DFT results

Task: estimate the r2SCAN meta-GGA result for LuScSe₂ (R3m) (remark: doubtful).
Answer: room-temperature resistivity 54.7 μΩ-cm

Task: estimate the DFT (PBEsol) result for AlGa3TiO8 (Cm) (at 10 GPa).
Answer: mean atomic volume 10.2 Å³ per atom

Task: estimate the HSE06 hybrid DFT result for Hg₂Zn₃S₄Se (R3m) (cell parameters taken from Cd₂Zn₃S₄Se).
Answer: calculated electronic band gap 1.35 eV

Q: What does AFQMC give for LiAgSO4 (I-4)?
A: The cohesive energy (E_coh) is 4.157 eV per atom.

Q: What does DFT (PBEsol) give for BePb₃S₄ (C2/m)?
A: The hole effective mass mh* harmonically averaged over directions is 0.278 m_e, the VRH shear modulus G is 17.34 GPa, the VRH-averaged elastic modulus E is 43.58 GPa, the VRH Poisson's ratio is 0.256 and the vL (polycrystal) is 2.883 km s⁻¹.

Q: What does r2SCAN+D3(BJ) give for ZrTi2Se6 (P-3m1) (-2.4% uniaxial strain along [1-100])?
A: The a is 3.569 Å, the c lattice constant is 18.29 Å, the mass density is 5.364 g/cm3, the mean distance to the closest neighbouring atom is 2.578 Å, the minimum first-shell distance around Ti is 2.544 Å and the d_max from Ti to its first coordination shell is 2.567 Å.

Task: estimate the DFT-LDA result for Ir₂PtNi (I4̄m2).
Answer: electronic density of states near the Fermi level (within about 0.2 eV) 1.130 states/eV per atom and average Fermi velocity 3.505 10⁵ m/s

Q: What does PET-OMat-S+D3(BJ) (machine-learned potential) give for Sr₄O₃ (P4̄3m)?
A: The isotropic average of the lattice thermal conductivity tensor at 300 K is 11.84 W/(m·K) and the mean phonon thermal conductivity κph at 300 K, excluding phonon-isotope scattering is 11.94 W/(m·K).

Q: What does PET-OMat-S (machine-learned potential) give for MgSc₃Mn₂ (P4/mmm) (cell parameters taken from MgSc₃Ru₂) (remark: without LO-TO splitting)?
A: The highest optical phonon frequency at Γ is 248 cm^-1.

Q: What does DFT (PBEsol) give for Ag₂AlBS₄ (I4̄) (+1.5% (001) biaxial strain) (remark: without LO-TO splitting)?
A: The highest optical phonon frequency at Γ is 611 cm^-1.

Task: estimate the r2SCAN meta-GGA result for Ca₂SeTe (P4/mmm).
Answer: mass density 4.044 g/cm3, mean distance to the closest neighbouring atom 3.087 Å, a 4.366 Å, c lattice constant 6.175 Å and mean distance d_avg of the 6 nearest atoms from the Ca site 3.088 Å

Task: estimate the DFT-LDA result for RbMgH₂F (P4/mmm) (uniaxially strained by +2.25% along [110], zero transverse strain).
Answer: calculated electronic band gap 0.48 eV

Q: What does rSCAN give for RuRh₃ (Pmmm)?
A: The electronic density of states near the Fermi level (within about 0.2 eV) is 1.153 states/eV per atom.

Q: What does DFT (PBEsol) give for YSeF (yttrium selenide fluoride) (P6̄m2)?
A: The static k value is 17.0.

Q: What does r2SCAN meta-GGA give for Cu₂HgSiSTe₃ (Cm)?
A: The mass density is 6.230 g/cm3, the mean distance to the closest neighbouring atom is 2.417 Å, the a is 8.465 Å, the cell parameter along the b axis is 8.507 Å, the c lattice constant is 7.040 Å and the β (conventional cell) is 125.9 degrees.

Task: estimate the WC result for SrCr₂C₂ (I4/mmm).
Answer: net magnetic moment μ 0.00 μB/atom

Measurements on TaB2 (P6/mmm) find a volume of 8.93 Å³/atom (diffraction).
Task: estimate the PET-MAD-S 1.6 (machine-learned potential) result for AlB2-type tantalum diboride.
Answer: mean atomic volume 9.1 Å³ per atom

Q: What does DD-r2SCANH give for Ga₄AlBN₆ (R3) (-2% [0001] uniaxial strain)?
A: The calculated lowest direct bandgap is 4.810 eV.

Q: What does BEEF-vdW give for Mg2AgAlSe4 (I-42m) (remark: without LO-TO splitting)?
A: The highest optical phonon frequency at Γ is 341 cm^-1.

Q: What does DFT-LDA give for CaMg₂H₆ (P4/mmm) (+1.6% (110) biaxial strain)?
A: The softest optical mode frequency at q = 0 (negative if unstable) is 142.7 cm^-1, the mean electronic dielectric constant ε∞ is 4.150 and the long-wavelength refractive index n∞ averaged over polarisation directions is 2.037.

Q: What does MVS give for CoWF₆ (R3̄)?
A: The electronic density of states near the Fermi level (within about 0.2 eV) is 0.347 states/eV per atom, the spin polarization near the Fermi level is -100 % and the max. atomic spin moment ms is 2.700 Bohr magnetons.

In experiments on Ti (P63/mmc), the volume is 17.66 Å³/atom (diffraction).
Q: What does MEAM (force field) give for ω-titanium?
A: The mean atomic volume is 17.7 Å³ per atom.

Q: What does PET-OMAD-S (machine-learned potential) give for NbMo (Imma)?
A: The mean atomic volume is 16.3 Å³ per atom.

Q: What does rVV10 give for GaPSe4 (P-42c) (at 0.5 GPa)?
A: The softest optical mode frequency at q = 0 (negative if unstable) is 43.51 cm^-1.

Q: What does r2SCAN meta-GGA give for Co2WAl (P4/mmm)?
A: The mass density is 11.37 g/cm3, the mean distance to the closest neighbouring atom is 2.475 Å, the a is 2.706 Å, the c lattice constant is 6.555 Å and the mean distance d_avg of the 14 nearest atoms from the Co site is 2.683 Å.

Q: What does EAM (force field) give for chi-WCo₃ (+1.5% (101̄0) biaxial strain) (remark: without LO-TO splitting)?
A: The highest optical phonon frequency at Γ is 315 cm^-1.

Task: estimate the MACE-MPA-0 (machine-learned potential) result for CaPdO3 (C2/m).
Answer: E_f -1.49 eV per atom

Q: What does DFT (PBEsol) give for Mg₄Si₃GeN₈ (P1) (+1.2% [010] uniaxial strain)?
A: The calculated electronic band gap is 3.60 eV.

Q: What does MACE-MPA-0 (machine-learned potential) give for YC (yttrium monocarbide) (Cmcm)?
A: The softest optical mode frequency at q = 0 (negative if unstable) is 98.92 cm^-1.

Q: What does r2SCAN+rVV10 give for ZrSeS (Cm)?
A: The mean atomic volume is 24.7 Å³ per atom.

Q: What does DFT (PBEsol) give for Hf₂Ta₂Al₃ (P6/mmm)?
A: The E_f is -0.21 eV per atom.

Q: What does r2SCAN meta-GGA give for Ti₂RuAl₅ (Cmmm)?
A: The mass density is 4.575 g/cm3, the mean distance to the closest neighbouring atom is 2.720 Å, the a is 7.877 Å, the cell parameter along the b axis is 7.890 Å, the c lattice constant is 3.874 Å and the mean distance d_avg of the 12 nearest atoms from the Ru site is 2.757 Å.